Calculated properties

When the (30-32) surface of Nb2AlB6 (P6/mmm) is calculated with r2SCAN meta-GGA, the work function is 4.2 eV.
We ran HSE06 hybrid DFT on LuInO3 (#32) (spin-restricted) and found that its computed band gap is 3.6 eV.
When chalcopyrite AgAlTe2 is calculated with HSE06 hybrid DFT, the computed least direct gap is 2.12 eV and the computed band gap with spin-orbit coupling is 1.92 eV. Experiment gives it a band gap of 2.27 eV (300 K, room-temperature measurement quoted from Tell et al.) and a band gap of 2.27 eV (chalcopyrite, 300 K).
When LiHgAsO4 (#63) is calculated with r2SCAN meta-GGA, the volume is 12 Å³ per atom.
When NaSi2N3 (#36) is calculated with HSE06 hybrid DFT, the volume is 11 Å³ per atom. As measured, it has a volume of 10.59 Å³/atom (293 K, diffraction).
We ran r2SCAN+U on Mn16O3SF24 (#121) and found that its computed band gap is 3.0 eV.
When RbMoO2(AsO4) (#70) is calculated with derived from HSE06, and from the study of self-trapping (r2SCAN, with the carrier's self-interaction removed), with any spin-orbit correction, the computed band gap, with any spin-orbit shift, less the depth of the self-trapped electron's level is 2.97 eV.
When Li2PdPt (#160) is calculated with r2SCAN meta-GGA, the net moment is 0.0 μB per atom.
When BaGa2Se4 (#66) is calculated with r2SCAN+rVV10, the computed band gap is 2.2 eV.
We ran HSE06 hybrid DFT on Ba2InGaO5 (Imma) and found that its computed band gap is 2.9 eV.
We ran r2SCAN meta-GGA on the ZnIn2As2Se(100) surface (#44) (remark: on (100), N next to In, H to As) and found that its barrier to splitting gaseous NH3 in r2SCAN is 0.28 eV, its barrier to splitting adsorbed NH3 in r2SCAN is 1.37 eV, its transition-state energy for splitting NH3 in r2SCAN is 0.279 eV and its energy of NH3's fragments side by side in r2SCAN is 0.02 eV.
When ThTi2O6 (#12) is calculated with r2SCAN+rVV10, the density is 6.12 g/cm³, the energy above competing phases is 10 meV/atom and the cohesive energy is 7.36 eV/atom. Experimentally, it has a density of 6.13 g/cm³ (synthetic, calcined hydroxides, X-ray diffraction).
When the WIr2Zn(001) surface (#123) is calculated with r2SCAN meta-GGA, the adsorption energy of H2O by r2SCAN is -0.48 eV, the adsorption energy of NH3 by r2SCAN is -0.92 eV and the adsorption energy of H2O less that of NH3 by r2SCAN is 0.439 eV.
When AgInTeS (#24) is calculated with HSE06 hybrid DFT, the net moment is 0.0 μB per atom.
When the (211) surface of Ni2B (I4/mcm) is calculated with r2SCAN meta-GGA, the adsorption energy of H2O by r2SCAN is -0.69 eV, the adsorption energy of NH3 by r2SCAN is -1.17 eV and the adsorption energy of H2O less that of NH3 by r2SCAN is 0.484 eV.
We ran r2SCAN meta-GGA on face-centered cubic Th and found that its density is 12.04 g/cm³, its energy above competing phases is -3 meV/atom, its cohesive energy is 5.94 eV/atom and its states at Fermi level is 1.16 per eV per atom. When Th (Fm-3m) is measured, the density is 11.724 g/cm³ (α, fcc, 298 K, X-ray diffraction) and the cohesive energy is 5.97 eV per atom (heat of sublimation).
When the (021) surface of La2MgCrO6 (P-1) is calculated with the study of adsorption in HSE06 (starting from r2SCAN's structures), the adsorption energy of CO by HSE06 is -0.81 eV.
When La_Ca in B1 CaO is calculated with the study of a defect in HSE06 (with r2SCAN's lattice and size correction), the defect's deepest level by HSE06, from the nearer band edge is 0.08 eV and the dopant donor level below the conduction-band bottom, by HSE06 is 0.08 eV.
When LaBiO3 (#15) is calculated with HSE06 hybrid DFT, the computed least direct gap is 4.23 eV.
We ran the study of doping limits (r2SCAN, against HSE06's band edges) on Al2Si2O7 (#15) and found that its n-type doping limit below the conduction-band bottom is 1.58 eV and its p-type doping limit above the valence-band top is 1.21 eV.
We ran DFT (PBEsol) on F_i in Sc5TaN6 (#12) and found that its binding energy of one added F atom is 0.26 eV, its volume that one added F atom takes up is 12.3 Å³ and its change of the cell's net moment with one F atom added is 0.00 μB.
We ran r2SCAN meta-GGA on V5Al2C3 (#166) and found that its volume is 11 Å³ per atom.
We ran r2SCAN meta-GGA on Dy3Fe2Si3 (#63) and found that its energy of formation is -0.6 eV per atom.
We ran r2SCAN meta-GGA on the Ti3MoRe2(041) surface (#65) and found that its surface energy is 2.8 J/m².
When Cd2Sn2As3N (#5) is calculated with r2SCAN+rVV10, the density is 6.03 g/cm³, the energy above competing phases is 91 meV/atom, the cohesive energy is 3.00 eV/atom and the states at Fermi level is 0.00 per eV per atom.
When HfZn3 (#63) is calculated with r2SCAN meta-GGA, the energy of formation is -0.2 eV per atom.
We ran r2SCAN+rVV10 on NbSe4 (#124) and found that its bulk modulus is 60 GPa.
When KTmBr4 (C2/c) is calculated with HSE06 hybrid DFT (remark: 4f levels left out), the computed band gap is 5.4 eV.
We ran TASK on BaCa6O(PO4)4 (#166) and found that its computed excess of the least direct gap over the band gap in TASK is 0.00 eV.
When Cs_Sr in BaSr3O4 (#221) is calculated with r2SCAN, against HSE06's band edges, the defect's acceptor level, above the valence-band top is 0.52 eV and the defect's deepest level, from the nearer band edge is 0.52 eV.
When LaCrTeO6 (#163) is calculated with r2SCAN+U, the net moment is 0.0 μB per atom.
When Ti4CO (I41md) is calculated with r2SCAN meta-GGA, the energy of formation is -1.4 eV per atom.